Calculated properties

CdZn3Te4 in I-42m was studied in HSEsol, where its E_f equals -0.57 eV per atom. Within r2SCAN, SrNiO3 in Pm-3m is found to have an E_f of -1.74 eV per atom. cubic perovskite KPaO3 was studied in r2SCAN, where its E_f equals -3.37 eV per atom. CuPN2 in R-3m was studied in r2SCANh, where its E_f equals -0.14 eV per atom. BeB2S4 in I-4 was studied in HSEsol, where its E_f equals -0.70 eV per atom. BaYCo2O5 in P4/nmm was studied in HSE06, where its E_f equals -2.34 eV per atom. In experiments on BaYCo2O5 (P4/mmm), the formation enthalpy is -2044 kJ/mol (with 5.018 oxygen atoms per formula unit, at 298 K, by solution calorimetry). Within r2SCAN, NaRa2OsO6 in Fm-3m is found to have an E_f of -2.16 eV per atom. Within r2SCAN+U, wolframite-type iron vanadate in P2/c is found to have an E_f of -2.04 eV per atom. Measurements on FeVO4 (P-1) find a formation enthalpy of -277.72 kcal/mol (298 K). Within HSE06, Al4P2Se3 in Cc is found to have an E_f of -0.87 eV per atom. Re6BeB2 in P6222 was studied in r2SCAN, where its E_f equals -0.28 eV per atom. Within r2SCAN, Sc2Pt3Zn in Cmmm is found to have an E_f of -1.08 eV per atom. Within r2SCAN, Ti4FeCd in P4/mmm is found to have an E_f of -0.09 eV per atom.